When YbPbTe2 (R-3m) is calculated with SevenNet-0 (machine-learned potential), the modulus of rigidity (Hill average) is 18.97 GPa, the E$_{Hill}$ is 47.66 GPa, the second-order elastic constant C$_{11}$ is 56.57 GPa, the second-order elastic constant C$_{12}$ is 17.26 GPa, the second-order elastic constant C$_{13}$ is 23.54 GPa and the second-order elastic constant C$_{33}$ is 51.01 GPa.

We ran MACE-MPA-0 (machine-learned potential) on CGeSi$_2$ (P-4m2, No. 115) (remark: doubtful: it relaxed to a cell whose proportions differ from the given one's by over 8%) and found that its modulus of rigidity (Hill average) is 44.14 GPa, its E$_{Hill}$ is 116.9 GPa, its second-order elastic constant C$_{11}$ is 157.0 GPa, its second-order elastic constant C$_{12}$ is 69.89 GPa, its second-order elastic constant C$_{13}$ is 93.30 GPa and its second-order elastic constant C$_{33}$ is 182.9 GPa.

We ran PET-OMat-S (machine-learned potential) on CoCrGe2 (P21) and found that its modulus of rigidity (Hill average) is 73.61 GPa, its E$_{Hill}$ is 187.9 GPa, its ν$_{VRH}$ is 0.276, its polycrystalline longitudinal elastic wave velocity v$_l$ is 5.436 km/s, its transverse elastic wave velocity in the polycrystal is 3.021 km/s and its θ$_D$^el is 424.0 K.

We ran MACE-MPA-0 (machine-learned potential) on Co$_3$GePtSi$_3$ (Pm, No. 6) and found that its modulus of rigidity (Hill average) is 84.43 GPa, its E$_{Hill}$ is 218.8 GPa, its ν$_{VRH}$ is 0.296, its polycrystalline longitudinal elastic wave velocity v$_l$ is 5.863 km/s, its transverse elastic wave velocity in the polycrystal is 3.157 km/s and its θ$_D$^el is 446.8 K.

When PbRu2SnO6 (P4/mmm) is calculated with MACE-MPA-0 (machine-learned potential), the modulus of rigidity (Hill average) is 46.66 GPa, the E$_{Hill}$ is 128.4 GPa, the second-order elastic constant C$_{11}$ is 225.8 GPa, the second-order elastic constant C$_{12}$ is 146.0 GPa, the second-order elastic constant C$_{13}$ is 145.4 GPa and the second-order elastic constant C$_{33}$ is 228.8 GPa.

We ran PET-OMAD-S (machine-learned potential) on Pb$_6$SSe$_2$Te$_3$ (C2, No. 5) and found that its modulus of rigidity (Hill average) is 20.19 GPa and its E$_{Hill}$ is 52.63 GPa.

When Ge$_7$Pb (P3m1, No. 156) is calculated with PET-OMAD-S (machine-learned potential), the modulus of rigidity (Hill average) is 28.49 GPa, the E$_{Hill}$ is 72.80 GPa, the second-order elastic constant C$_{11}$ is 93.31 GPa, the second-order elastic constant C$_{12}$ is 37.96 GPa, the second-order elastic constant C$_{13}$ is 28.77 GPa and the second-order elastic constant C$_{33}$ is 114.2 GPa.

When C$_4$MoSi$_3$ (P3m1, No. 156) is calculated with MACE-MPA-0 (machine-learned potential), the modulus of rigidity (Hill average) is 102.7 GPa, the E$_{Hill}$ is 260.5 GPa, the second-order elastic constant C$_{11}$ is 343.7 GPa, the second-order elastic constant C$_{12}$ is 98.74 GPa, the second-order elastic constant C$_{13}$ is 105.1 GPa and the second-order elastic constant C$_{33}$ is 378.8 GPa.

When TiTaB2 (R-3m) is calculated with MACE-MPA-0 (machine-learned potential), the modulus of rigidity (Hill average) is 136.2 GPa, the E$_{Hill}$ is 343.0 GPa, the second-order elastic constant C$_{11}$ is 408.6 GPa, the second-order elastic constant C$_{12}$ is 128.5 GPa, the second-order elastic constant C$_{13}$ is 174.7 GPa and the second-order elastic constant C$_{33}$ is 365.1 GPa.

We ran SevenNet-0+D3(BJ) (machine-learned potential) on HfZrCl8 (P2) and found that its modulus of rigidity (Hill average) is 6.18 GPa, its E$_{Hill}$ is 15.69 GPa and its ν$_{VRH}$ is 0.270.

We ran MEAM (force field) on CoFe$_4$Ni (Pm, No. 6) and found that its modulus of rigidity (Hill average) is 67.71 GPa and its E$_{Hill}$ is 181.3 GPa.

We ran MACE-MPA-0 (machine-learned potential) on O$_4$TeZn (Pnma, No. 62) and found that its modulus of rigidity (Hill average) is 18.90 GPa, its E$_{Hill}$ is 50.12 GPa, its ν$_{VRH}$ is 0.326, its polycrystalline longitudinal elastic wave velocity v$_l$ is 3.843 km/s, its transverse elastic wave velocity in the polycrystal is 1.952 km/s and its θ$_D$^el is 268.1 K.

When CaHfO$_2$S (P4/mmm, No. 123) (pressurized to 3 GPa) is calculated with LDA, the modulus of rigidity (Hill average) is 78.97 GPa, the E$_{Hill}$ is 202.7 GPa, the second-order elastic constant C$_{11}$ is 423.0 GPa, the second-order elastic constant C$_{12}$ is 96.69 GPa and the second-order elastic constant C$_{13}$ is 40.00 GPa.

Experiment gives O2Si (P42/mnm) a shear modulus of 228 GPa (Brillouin scattering), a Young's modulus of 536.16 GPa (stishovite, 298 K, isotropic aggregate average from single-crystal elastic constants), a C11 of 466 GPa (stishovite, Brillouin scattering), a C12 of 211 GPa (stishovite (rutile structure), 298 K), a C13 of 203 GPa (stishovite (rutile structure), 298 K) and a C33 of 776 GPa (stishovite (rutile structure), 298 K). We ran rigid-ion Morse (force field) on stishovite (O$_2$Si) and found that its modulus of rigidity (Hill average) is 144.7 GPa, its E$_{Hill}$ is 373.5 GPa, its second-order elastic constant C$_{11}$ is 457.4 GPa, its second-order elastic constant C$_{12}$ is 127.1 GPa, its second-order elastic constant C$_{13}$ is 247.7 GPa and its second-order elastic constant C$_{33}$ is 603.9 GPa.

We ran PBEsol on AgCs$_2$F$_6$Y (Fm-3m, No. 225) and found that its modulus of rigidity (Hill average) is 11.06 GPa, its E$_{Hill}$ is 30.59 GPa, its second-order elastic constant C$_{11}$ is 58.66 GPa, its second-order elastic constant C$_{12}$ is 35.67 GPa and its second-order elastic constant C$_{44}$ is 10.78 GPa.

We ran LDA on YGa2N3 (P-3m1) and found that its modulus of rigidity (Hill average) is 93.21 GPa, its E$_{Hill}$ is 243.4 GPa, its second-order elastic constant C$_{11}$ is 369.3 GPa, its second-order elastic constant C$_{12}$ is 146.9 GPa and its second-order elastic constant C$_{13}$ is 106.6 GPa.

We ran PET-OMat-S (machine-learned potential) on As$_2$MoV (P3m1, No. 156) and found that its modulus of rigidity (Hill average) is 95.84 GPa, its E$_{Hill}$ is 238.1 GPa, its second-order elastic constant C$_{11}$ is 221.1 GPa, its second-order elastic constant C$_{12}$ is 75.90 GPa, its second-order elastic constant C$_{13}$ is 132.7 GPa and its second-order elastic constant C$_{33}$ is 317.2 GPa.

We ran PET-OMat-S (machine-learned potential) on Ge$_2$Si (P3m1, No. 156) and found that its modulus of rigidity (Hill average) is 49.42 GPa, its E$_{Hill}$ is 118.9 GPa, its second-order elastic constant C$_{11}$ is 140.5 GPa, its second-order elastic constant C$_{12}$ is 34.91 GPa, its second-order elastic constant C$_{13}$ is 25.46 GPa and its second-order elastic constant C$_{33}$ is 147.9 GPa.

We ran MACE-MPA-0+D3(BJ) (machine-learned potential) on MgCdZnTe3 (P3m1) and found that its modulus of rigidity (Hill average) is 13.49 GPa, its E$_{Hill}$ is 36.75 GPa, its second-order elastic constant C$_{11}$ is 66.54 GPa, its second-order elastic constant C$_{12}$ is 34.22 GPa, its second-order elastic constant C$_{13}$ is 30.48 GPa and its second-order elastic constant C$_{33}$ is 76.41 GPa.

We ran MACE-MPA-0 (machine-learned potential) on Ba2TiTaO6 (Fm-3m) and found that its modulus of rigidity (Hill average) is 86.86 GPa, its E$_{Hill}$ is 219.2 GPa, its ν$_{VRH}$ is 0.262, its polycrystalline longitudinal elastic wave velocity v$_l$ is 6.100 km/s, its transverse elastic wave velocity in the polycrystal is 3.464 km/s and its θ$_D$^el is 478.6 K.

When rock-salt InN (Fm-3m) is calculated with GFN1-xTB (tight binding), the modulus of rigidity (Hill average) is 73.04 GPa, the E$_{Hill}$ is 183.7 GPa, the second-order elastic constant C$_{11}$ is 292.4 GPa, the second-order elastic constant C$_{12}$ is 42.86 GPa and the second-order elastic constant C$_{44}$ is 50.25 GPa.

Experimentally, NTi (Fm-3m) at ambient pressure has a shear modulus of 176.2 GPa, a Young's modulus of 440 GPa and a Poisson's ratio of 0.22. Experimentally, NTi (cubic, Fm-3m) at ambient pressure has a C11 of 625 GPa, a C12 of 165 GPa and a C44 of 163 GPa. When NTi (Fm-3m, No. 225) (pressurized to 9 GPa) is calculated with PET-OMAD-S (machine-learned potential), the modulus of rigidity (Hill average) is 170.6 GPa, the E$_{Hill}$ is 428.7 GPa, the second-order elastic constant C$_{11}$ is 653.7 GPa, the second-order elastic constant C$_{12}$ is 113.9 GPa, the second-order elastic constant C$_{44}$ is 124.3 GPa and the ν$_{VRH}$ is 0.257.

Measurements on N4Sn3 (γ, spinel, Fd-3m) find a shear modulus of 64 GPa (nanoindentation). When N$_4$Sn$_3$ (I-43d, No. 220) is calculated with PET-MAD-S 1.6 (machine-learned potential), the modulus of rigidity (Hill average) is 44.74 GPa, the E$_{Hill}$ is 116.6 GPa, the second-order elastic constant C$_{11}$ is 124.5 GPa, the second-order elastic constant C$_{12}$ is 85.40 GPa and the second-order elastic constant C$_{44}$ is 77.03 GPa.

We ran PET-OMat-S (machine-learned potential) on PtBi (Pm-3m) and found that its modulus of rigidity (Hill average) is 13.79 GPa, its E$_{Hill}$ is 39.68 GPa, its total-energy difference E − E_P63/mmc is 228.9 meV/atom, its ν$_{VRH}$ is 0.439, its polycrystalline longitudinal elastic wave velocity v$_l$ is 2.866 km/s and its transverse elastic wave velocity in the polycrystal is 0.947 km/s.